Simulation summary

Q: What does LAK give for Cd5HgS6 in P3m1, no. 156 (remark: doubtful: it includes the strain energy of another functional's geometry)?
A: The formation energy is -0.77 eV/atom.

Task: estimate the RPBE+D3 result for Al2NP in P3m1, no. 156 (+1% biaxial strain in the (0001) plane).
Answer: volume 15.4 Å³/atom

Task: estimate the GGA-PBEsol result for Hf3Nb3Al2C4 in P3m1, no. 156 (at 2 GPa).
Answer: volume 13.9 Å³/atom

Task: estimate the HSE06@PBE result for GeSi2N4 in Imma, no. 74 (+1.6% biaxial strain in the (001) plane).
Answer: calculated smallest direct gap 3.101 eV

Q: What does PET-MAD-S 1.6 (machine-learned potential) give for LaLi2 in P6/mmm, no. 191?
A: The shear modulus (Hill average) is 9.58 GPa, the Young's modulus (Hill average) is 24.50 GPa, the elastic constant C11 is 29.69 GPa, the elastic constant C12 is 12.78 GPa, the elastic constant C13 is 10.13 GPa and the elastic constant C33 is 42.18 GPa.

Task: estimate the GGA-PBE result for Cr2ZrTiN4 in Pmm2, no. 25 (+1.5% uniaxial strain along [010]).
Answer: density of states within about 0.2 eV of the Fermi level 0.275 states/eV per atom, spin polarisation near the Fermi level -43.40 % and largest spin moment on one atom 2.403 μB

Q: What does rev-vdW-DF2 give for Mo2SeTe3 in P3m1, no. 156 (+1.6% uniaxial strain along [0001])?
A: The mean transverse strain is -0.101 %.

Task: estimate the PET-OMat-S (machine-learned potential) result for ThNi2 in P6/mmm.
Answer: volume 18.2 Å³/atom
Experiment gives ThNi2 (P6/mmm) a volume of 17.47 Å³/atom (diffraction).

Q: What does GGA-PBEsol give for TiYLu2O6 in R32?
A: The density is 7.321 g/cm³, the mean distance to the nearest neighbour is 2.028 Å, the lattice constant a is 5.666 Å, the lattice constant c is 14.26 Å and the mean distance from the Ti site to its 3 nearest neighbours is 1.908 Å.

Task: estimate the LDA result for GaSb.
Answer: shear modulus (Hill average) 33.37 GPa, Young's modulus (Hill average) 83.45 GPa, elastic constant C11 86.88 GPa, elastic constant C12 40.12 GPa, elastic constant C44 42.35 GPa and Poisson's ratio (Hill average) 0.250
Experimentally, it has a shear modulus of 34 GPa (polycrystal, 298 K), a Young's modulus of 76 GPa (cubic, 298 K), a C11 of 88.5 GPa (single crystal, 298 K, adiabatic), a C12 of 40.23 GPa (single crystal, 300 K), a C44 of 43.2 GPa (300 K) and a Poisson's ratio of 0.31 (zincblende).

Task: estimate the GGA-PBE result for gamma-AgI (+3% biaxial strain in the (001) plane) (remark: doubtful).
Answer: mean electronic relative permittivity 5.097 and long-wavelength refractive index (mean over directions) 2.258
Experimentally, unstrained AgI (sphalerite, F-43m) has a refractive index of 2.22 (at 589 nm). Experimentally, unstrained AgI (zincblende, F-43m) has an electronic permittivity of 4.9.

Task: estimate the GGA-PBEsol result for Ta2Mo4Co7 in R3m, no. 160.
Answer: volume 12.6 Å³/atom

Q: What does AM05 give for a 2D sheet of Zr2P2ClBr (-1% biaxial strain in its plane)?
A: The energy relative to the unstrained cell is 0.898 meV/atom and the mean in-plane stress, positive in tension is -0.043 N/m.

Q: What does GGA-PBE give for B2 BeNi?
A: The density of states within about 0.2 eV of the Fermi level is 0.484 states/eV per atom, the mean Fermi velocity is 4.246 10⁵ m/s, the Drude plasma energy (mean over directions) is 6.444 eV and the resistivity times mean free path, ρλ (mean over directions) is 6.779 10⁻¹⁶ Ω m².

Q: What does GGA-PBEsol give for a 2D sheet of Pb3Ge5S3Se5 (remark: doubtful)?
A: The ionization potential is 5.08 eV.

Q: What does SevenNet-l3i5 (machine-learned potential) give for ZnIn2GeO6 in R-3?
A: The lowest optical phonon at the zone centre (negative if imaginary) is 104.0 cm⁻¹.